{"compound": "tetragonal As2In5P3", "space_group": "I-4m2, No. 119", "system": "uniaxial [100] strain of -0.5%", "method": "GFN1-xTB (tight binding)", "volume [Å³ per atom]": 27.1}
{"compound": "InAg3O2", "space_group": "R-3m", "method": "MACE-MPA-0 (machine-learned potential)", "volume [Å³ per atom]": 19.6}
{"compound": "tetragonal Al6Co2Rh", "space_group": "P4/mmm, No. 123", "system": "at a pressure of 4 GPa", "method": "GGA-PBE", "volume [Å³ per atom]": 15.2}
{"compound": "tetragonal MnO2", "space_group": "P42nm, No. 102", "system": "uniaxial [110] strain of +1%", "method": "r²SCAN", "volume [Å³ per atom]": 9.2, "measured": "unstrained MnO2 (P42/mnm): volume 9.25 Å³/atom (diffraction)"}
{"compound": "rhombohedral CNbSiW", "space_group": "R3m, No. 160", "method": "GGA-PBE", "volume [Å³ per atom]": 13.7}
{"compound": "AuIn2", "space_group": "Fm-3m", "method": "GGA-PBE", "volume [Å³ per atom]": 25.0, "measured": "volume 22.91 Å³/atom (diffraction)"}
{"compound": "rock-salt ScN", "space_group": "Fm-3m", "method": "MACE-MPA-0 (machine-learned potential)", "volume [Å³ per atom]": 11.5, "measured": "volume 11.39 Å³/atom (diffraction)"}
{"compound": "tetragonal IrScSi3", "space_group": "I4mm, No. 107", "system": "uniaxial [110] strain of +3%", "method": "GGA-PBE", "volume [Å³ per atom]": 16.5}
{"compound": "tetragonal Li3SbTe4", "space_group": "I-42m, No. 121", "method": "GGA-PBE", "volume [Å³ per atom]": 32.8}
{"compound": "rhombohedral AsCd2Li2N", "space_group": "R3m, No. 160", "system": "at a pressure of 10 GPa", "method": "PET-OMat-S (machine-learned potential)", "volume [Å³ per atom]": 15.0}
{"compound": "orthorhombic Ag12AuIn3", "space_group": "Pmmm, No. 47", "system": "uniaxial [010] strain of -0.8%", "method": "r²SCAN", "volume [Å³ per atom]": 18.1}
{"compound": "rhombohedral AuCoLi2Mg4", "space_group": "R-3m, No. 166", "system": "uniaxial [0001] strain of +2.4%", "method": "MACE-MPA-0 (machine-learned potential)", "volume [Å³ per atom]": 17.2}
{"compound": "SrPbZr2O6", "space_group": "Pmm2", "method": "r²SCAN", "volume [Å³ per atom]": 14.5}
{"compound": "rhombohedral AlInP2", "space_group": "R3m, No. 160", "system": "uniaxial [11-20] strain of -1.2%", "method": "r²SCAN", "volume [Å³ per atom]": 22.9}
{"compound": "tetragonal CuO", "space_group": "P42/mmc, No. 131", "method": "RPBE", "volume [Å³ per atom]": 11.7, "measured": "CuO (C2/c): volume 10.11 Å³/atom (diffraction)"}
{"compound": "tetragonal C3HfTa2", "space_group": "I4/mmm, No. 139", "method": "PET-OMat-S (machine-learned potential)", "volume [Å³ per atom]": 11.6}
{"compound": "orthorhombic AlGaN2", "space_group": "Pmn21, No. 31", "method": "LDA", "volume [Å³ per atom]": 10.7}
{"compound": "AlB2-type B2Mg", "system": "uniaxial [1-100] strain of +3%", "method": "PET-OMAD-S (machine-learned potential)", "volume [Å³ per atom]": 9.7, "measured": "unstrained B2Mg (P6/mmm): volume 9.68 Å³/atom (diffraction)"}
{"compound": "monoclinic IrNiSi2Ti2", "space_group": "P21/m, No. 11", "method": "GGA-PBE", "volume [Å³ per atom]": 14.0}
{"compound": "InGa3O6", "space_group": "Cm", "method": "GGA-PBEsol", "volume [Å³ per atom]": 11.6}
{"compound": "MnFe2Ga", "space_group": "I4/mmm", "system": "+1.5% biaxial strain in the (001) plane", "method": "GGA-PBEsol", "volume [Å³ per atom]": 11.2}
{"compound": "tetragonal O6Pb2SnTi", "space_group": "P4/mmm, No. 123", "method": "LDA", "volume [Å³ per atom]": 12.5}
{"compound": "Ca2SnO4", "space_group": "Pbam", "method": "GGA-PBE", "volume [Å³ per atom]": 13.4, "measured": "volume 13.02 Å³/atom (diffraction)"}
{"compound": "hexagonal Fe2Si", "space_group": "P63/mmc, No. 194", "system": "at a pressure of 6 GPa", "method": "GGA-PBEsol", "volume [Å³ per atom]": 10.7}